W₂Nb₃C₅ (P-6m2, No. 187) was studied in MACE-MPA-0 (machine-learned potential), where its elastic constant C44 equals 102.8 GPa, its Poisson's ratio (Hill average) equals 0.333, its longitudinal speed of sound in a polycrystal equals 7.164 km/s, its transverse speed of sound in a polycrystal equals 3.587 km/s and its elastic Debye temperature equals 537.3 K.
Measurements on LuNiSb (F-43m) find a volume of 20.04 Å³/atom (diffraction). Within DFT-PBEsol, half-Heusler LuNiSb is found to have a volume of 20 Å³ per atom.
Within rVV10, Hg4Br3Cl3I2 (Fmm2) (remark: doubtful: the cell and its end members may not have kept one structure) is found to have an energy of mixing from Hg2Br3I and Hg2Cl3I in the Pmm2 structure of 3.802 meV/atom.
CuSn₂GaO₄ (C2/m, No. 12) (ε_[001] = +1%, uniaxial) was studied in hybrid DFT (HSE06), where its longest distance from Ga to its first shell of neighbours equals 2.094 Å and its mean transverse strain equals -0.097 %.
Experiment gives unstrained NiTiO3 (R-3) an ordered moment of 2.3 μB (for Ni, neutron diffraction). ilmenite NiTiO₃ (R-3, No. 148) (ε_[0001] = -0.5%, uniaxial) was studied in B3LYP (remark: not the ground state), where its largest spin moment on one atom equals 1.711 μB, its energy relative to the unstrained cell equals 0.196 meV/atom and its uniaxial stress, positive in tension equals -1.191 GPa.
GaAlSTe₂ (Cc, No. 9) was studied in DFT-PBEsol, where its volume equals 28 Å³ per atom.
Within DFT (r2SCAN), HfCuSn (P63mc) (-2% uniaxial strain along [1-100]) is found to have a mean transverse strain of 0.624 %.
In experiments on Sr2PbO4 (orthorhombic Pbam), the band gap is 1.75 eV (powder, 300 K, UV-Vis diffuse reflectance). Within vdW-DF3-opt2, Sr₂PbO₄ (I4/mmm, No. 139) is found to have a calculated smallest direct gap of 1.755 eV.
Within r²SCAN+D3(BJ)-ATM+SOC, CsKRb₂Mg₄Bi₄ (I4mm, No. 107) is found to have a hole mass (harmonic mean over directions) of 0.333 m_e.
Within DFT (r2SCAN), Al₂BPAs₂ (P3m1, No. 156) is found to have a lowest optical phonon at the zone centre (negative if imaginary) of 70.47 cm⁻¹, a mean lattice thermal conductivity at 300 K of 12.03 W/(m K), a lattice thermal conductivity across the c axis at 300 K of 10.64 W/(m K), a lattice thermal conductivity along the c axis at 300 K of 14.80 W/(m K) and a mean lattice thermal conductivity at 300 K with a single isotope of each element of 12.04 W/(m K).
Within DFT (LDA), rhombohedral MoS₂ (under +1.2% shear between [1-100] and [0001]) is found to have an energy relative to the unstrained cell of 0.190 meV/atom and a shear stress of 0.288 GPa.
BeCdSeTe (Pmm2, No. 25) (ε_[001] = +1%, uniaxial) was studied in DFT-PBEsol (remark: doubtful), where its mean electronic relative permittivity equals 7.970 and its long-wavelength refractive index (mean over directions) equals 2.823.
FrInSe₂ (R-3m, No. 166) was studied in DFT-PBEsol, where its elastic Debye temperature equals 170.7 K.
Sc₂In₂AlN₅ (R3m, No. 160) was studied in hybrid DFT (HSE06), where its calculated band gap equals 3.0 eV.
Within DFT (r2SCAN), Mg2Sc3TiC2Sn2 (Fmmm) is found to have a volume of 17 Å³ per atom.
SnI₂ (P3m1, No. 156) (under +3.38% shear between [0001] and [1-100]) was studied in DFT (LDA), where its lowest optical phonon at the zone centre (negative if imaginary) equals 14.86 cm⁻¹.
MgSnZn₂Te₄ (I-4, No. 82) (in the unit cell of CdSnZn₂Te₄) was studied in DFT-PBEsol (remark: without LO-TO splitting), where its highest zone-center phonon frequency equals 228 cm⁻¹.
MgGaAlSeSTe2 (P1) was studied in WC, where its calculated band gap equals 1.7 eV.
Cd₂Zn₃S₂Te₃ (R3m, No. 160) ((0001) plane strained biaxially by +0.8%) was studied in hybrid DFT (HSE06), where its volume equals 28 Å³ per atom.
MgGa₂S₄ (Cmcm, No. 63) was studied in DFT-PBEsol, where its lowest optical phonon at the zone centre (negative if imaginary) equals -102.8 cm⁻¹.
In the lab, CaF2 (Fm-3m) shows a volume of 13.59 Å³/atom (diffraction). Within DFT (r2SCAN), Ni2In-type CaF₂ is found to have a volume of 12 Å³ per atom.
Within rVV10, ZnTlF₆ (P-1, No. 2) (remark: doubtful: it relaxed to a cell whose proportions differ from the given one's by over 8%) is found to have a volume of 14 Å³ per atom.
Ca₂IrZnC (P4/mmm, No. 123) was studied in SOGGA, where its volume equals 19 Å³ per atom.
Within DFT-PBEsol, LiAgMoO₄ (I-4, No. 82) is found to have a formation energy of -1.6 eV per atom.